Computed values

BaRhSbO₆ (No. 149), Pd_Rh defect, substitution level 1/6; r2SCAN; cell spin magnetic moment: 11 μ_B; maximum spin magnetic moment on a single atom: 1.091 μ_B
strontium telluride(10-10) (No. 194), 11.9 Å thin film; sX-LDA; conduction band minimum below the vacuum level: 3.42 eV [expt.: SrTe (Fm-3m): electron affinity = 2.4 eV (temperature dependence of conductivity and thermionic emission)]
Hf5Sn3 (P63/mcm), neutral B interstitial, 32-atom cell, Hf-rich; LDA (remark: doubtful: it includes the strain energy of another functional's geometry); defect formation energy: -2.31 eV
ZrCoSi(010) (No. 62), 5.7 Å thin film; PET-OMat-S (machine-learned potential); surface energy γ: 2.21 J/m^2
Fe₆B₂Si (No. 71), Si_B× defect (9-fold site), 36-atom host supercell, chemical potentials taken from the elemental phases; PBEsol; defect formation energy: 1.44 eV
copper indium sulfide (No. 33); PBEsol; Voigt–Reuss–Hill shear modulus: 26.43 GPa; Young's modulus E in the Hill approximation: 71.00 GPa; Poisson's ratio (Voigt–Reuss–Hill average): 0.343; speed of sound (longitudinal, polycrystalline): 4.776 km s⁻¹; vt (polycrystal): 2.334 km s⁻¹; θD^el: 284.1 K [expt.: CuInS2 (I-42d): Debye temperature = 264 K (bulk)]
CsGaP (No. 71), Ge_P defect, substitution level 1/10; LDA (remark: doubtful: it includes the strain energy of another functional's geometry); substitutional energy: 1.20 eV
TlGeSbBr₆ (No. 149), Liᵢ× defect, 27-atom host supercell, chemical potentials taken from the elemental phases; HSE06 (remark: doubtful: it includes the strain energy of another functional's geometry); defect formation energy: -0.59 eV
Li₂TeI₆ (No. 148); PET-MAD-S 1.6+D3(BJ) (machine-learned potential); Voigt–Reuss–Hill shear modulus: 9.04 GPa; Young's modulus E in the Hill approximation: 22.25 GPa; C11: 35.07 GPa; C12: 8.53 GPa; C13: 5.63 GPa; C33: 19.65 GPa
PtAu(100) (No. 65), 5.6 Å thin film; PBEsol; work function: 5.15 eV
Sr₂Ag₄ZnAl₃ (No. 115), Vac_Al× defect (5-fold site), 40 atoms per supercell; r2SCAN; average outward movement of the atoms coordinating the defect site: 0.037 Å; largest host-atom relaxation distance: 0.597 Å
ordered ZnSn₀.₅Si₀.₅N₂(110) (No. 31), 8.4 Å thin film; PBEsol; surface energy γ: 1.63 J/m^2
V₂AuS₄(110) (No. 44), 12.3 Å thin film; PET-OMAD-S (machine-learned potential); surface energy γ: 1.13 J/m^2
LiNbO3-type LiReO₃, Vac_Re× defect, 40-atom host supercell, chemical potentials taken from the elemental phases; r2SCAN (remark: doubtful); defect formation energy: 0.75 eV
FrAg2CuSe2 (C2/m), Pb substituting for Ag, 1 in 8; PBEsol (remark: doubtful: the moment doesn't fit the electron count, so bands are partly filled on this k-mesh); cell spin magnetic moment: 0.553 μ_B; maximum spin magnetic moment on a single atom: 0.132 μ_B
PbTe₂(100) (No. 140), 13.8 Å thin film; PBEsol; E_vac − E_VBM: 4.56 eV
Ti₃AlN₂ MAX phase, Mn_Ti defect (6-fold site), substitution level 1/24; HSE06; substitutional energy: 3.20 eV
magnesium telluride (No. 216), Sn_Te defect, substitution level 1/27; r2SCAN; cell length a: 6.475 Å; ⟨dNN⟩ (dopant site, 4-fold coordination): 2.879 Å; relative change in volume per atom: 0.416 %
L12 TiPd₃ (No. 221), Ga_Ti defect, substitution level 1/8; r2SCAN; substitutional energy: 0.24 eV
Cs2AgAuCl2Br4 (I4/mmm), Se substituting for Cl, 1 in 8; PBEsol; cell spin magnetic moment: 0.999 μ_B; maximum spin magnetic moment on a single atom: 0.507 μ_B
PbSn₂Se₂Te(11-20) (No. 156), 4.3 Å thin film; rev-vdW-DF2; conduction band minimum below the vacuum level: 3.75 eV
Pt2SSe3 (Pm), sheet, 2 layers; LDA (remark: doubtful); conduction band minimum below the vacuum level: 5.02 eV
KRhSe₂(10-10) (No. 164), 9.9 Å thin film; LDA; computed Eg (direct): 0.205 eV
La2Ni2In (P4/mbm), (100) surface, 7.5 Å film; WC; work function: 2.00 eV
Pt₂Cu (No. 63); MS1 (remark: doubtful: it includes the strain energy of another functional's geometry); formation energy: -0.11 eV per atom
SrLa₇ (No. 71); MS1 (remark: doubtful: it includes the strain energy of another functional's geometry); formation energy: 0.05 eV per atom
MgCu₂SiS₄ (No. 31), Ta_Mg defect, substitution level 1/4; HSE06; substitutional energy: 4.23 eV
MnGaGe (P4/nmm), Si substituting for Ga, 1 in 8; PBEsol; electronic density of states near the Fermi level (within about 0.4 eV): 0.576 states/eV per atom; spin polarisation of the electronic states near the Fermi level: -44.62 %; cell spin magnetic moment: 11.26 μ_B; maximum spin magnetic moment on a single atom: 1.849 μ_B
aluminum (No. 157), Hg_Al defect (site 1 of 4), substitution level 1/54; PBEsol; electronic density of states near the Fermi level (within about 0.4 eV): 0.452 states/eV per atom
ordered Mg₀.₃₇₅Zn₀.₆₂₅S₀.₆₂₅Se₀.₃₇₅ (No. 156), Fᵢ× defect, 48 atoms per supercell; PBEsol; computed maximum gap around the Fermi energy: 1.739 eV; computed HOMO-LUMO gap: 0.000 eV
K2NaSbO4 (I-4), neutral Sb vacancy, 32-atom cell; WC; cell spin magnetic moment: 5 μ_B; maximum spin magnetic moment on a single atom: 1.220 μ_B
ordered GaP₀.₂Sb₀.₈ (No. 82), Si_Ga defect (next to 4 Sb), substitution level 1/20; PBEsol+D3(BJ) (remark: doubtful: it includes the strain energy of another functional's geometry); substitutional energy: 1.04 eV